First-principles data

When Fe6Co5Ni (Pmmm) is calculated with DFT-LDA, the calculated band-gap energy is 0.00 eV.
We ran SCAN on ScGaAl2N4 (Cm) and found that its calculated band-gap energy is 3.42 eV.
We ran r2SCAN meta-GGA on Nb3MoRu4 (Pmmm) (at a pressure of 10 GPa) and found that its calculated band-gap energy is 0.00 eV.
We ran HSE06 hybrid DFT on Sn2CTe6 (C222) (remark: doubtful: the step to a band edge, which was taken from another method's bands, may not hold here) and found that its calculated band-gap energy is 0.00 eV.
When NbSiC2 (Pm) is calculated with PW91, the calculated band-gap energy is 0.00 eV.
We ran WC on BaNi2GeAs (C2/m) (C2/m atomic arrangement with 44% mixed pairs) and found that its calculated band-gap energy is 0.00 eV.
We ran HSE06 hybrid DFT on Al4P2AsSb (R3m) and found that its calculated band-gap energy is 0.97 eV.
We ran HSE06@PBE on baddeleyite-type TaNO (uniaxial strain ∥ [001]: -3.6%, transverse dimensions constant) and found that its calculated band-gap energy is 3.19 eV. Experimentally, unstrained TaNO (P21/c) has a band gap of 2.25 eV (powder, optical).